{"compound": "Sn2GeSiO8", "space_group": "C2/m", "method": "rigid-ion Morse (force field)", "shear modulus (Hill average) [GPa]": 130.0, "Young's modulus (Hill average) [GPa]": 332.9, "Poisson's ratio (Hill average)": 0.281, "longitudinal speed of sound in a polycrystal [km/s]": 8.276, "transverse speed of sound in a polycrystal [km/s]": 4.569, "elastic Debye temperature [K]": 695.3}
{"compound": "HfPtS4", "space_group": "P2/m", "system": "+1.5% biaxial strain in the (100) plane, other dimensions held", "method": "PBE+D3(BJ)", "lowest optical phonon at the zone centre (negative if imaginary) [cm⁻¹]": -75.38}
{"compound": "ThCr2Si2-type Co2BaAs2", "method": "PET-OMat-S (machine-learned potential)", "formation energy [eV/atom]": -0.61}
{"compound": "MoWS4", "space_group": "P-6m2", "method": "GW (G₀W₀@LDA)", "calculated band gap [eV]": 1.28, "experiment": "MoWS4 (alloy, P63/mmc): band gap 1.4 eV (photoluminescence at ambient conditions)"}
{"compound": "δ1-MoN", "method": "r2SCAN", "remark": "without LO-TO splitting", "highest zone-center phonon frequency [cm-1]": 502}
{"compound": "WTaN2", "space_group": "P3m1", "method": "PET-OMat-S (machine-learned potential)", "volume [Å³/atom]": 12.6}
{"compound": "KS", "space_group": "P-62m", "method": "HSE06@PBE", "calculated band gap [eV]": 2.54}
{"compound": "VTa2CN2", "space_group": "Amm2", "method": "LDA", "density of states within about 0.2 eV of the Fermi level [states/eV per atom]": 0.202}